Compound & Space group & System & measured & Theory & Remark & Result \\
\hline
Co2 Fe1 P2 W1 & Pmc2$_{1}$ & -4.5% biaxial strain in the (001) plane & - & DFT (PBE) & - & magnetization M 0.47 Bohr magnetons per atom \\
Se3MoO12 & P4 & - & - & HSE06 hybrid DFT & - & calculated band gap 1.02 eV \\
1T-platinum diselenide & P$\bar{3}$m1 & - & plasma energy = 1.09 eV (in the basal plane, at 10 K, from infrared reflectivity, on a single crystal) & PBE+D3(BJ) & doubtful & directionally averaged bare plasma frequency 2.943 eV \\
rhombohedral BiFeO3 & R3c & +3% biaxial strain in the (0001) plane, other dimensions held & unstrained BiFeO3 (perovskite, R3c): ordered moment = 3.7 μB (for Fe, neutron diffraction) & DFT (PBEsol) & - & highest spin magnetic moment among all atomic sites 3.674 Bohr magnetons; mean in-plane stress σ$_{∥}$ (positive = tensile) 9.148 GPa \\
anti-CdI2-type dititanium oxide & P$\bar{3}$m1 & -1.5% biaxial strain in the (0001) plane & - & SCAN & - & calculated band gap 0.00 eV \\
Al1 B6 Ni3 O15 & R3 & - & - & PBE+U & - & ΔH$_{f}$ -2.31 eV atom⁻¹ \\
Al3 In1 Mg3 O12 Sc2 & Cm & +0.5% biaxial strain in the (001) plane & - & r2SCAN meta-GGA & - & longest O–X distance (X = first-shell neighbor) 2.190 angstrom; strain along the (001) plane normal -0.435 % \\
ZnAl2S4 & Fd-3m & +1.6% uniaxial strain along [110] & unstrained ZnAl2S4 (Fd-3m): band gap = 3.5 eV (single crystal, 300 K, optical absorption edge) & HSE06@PBE & - & calculated band gap 3.24 eV \\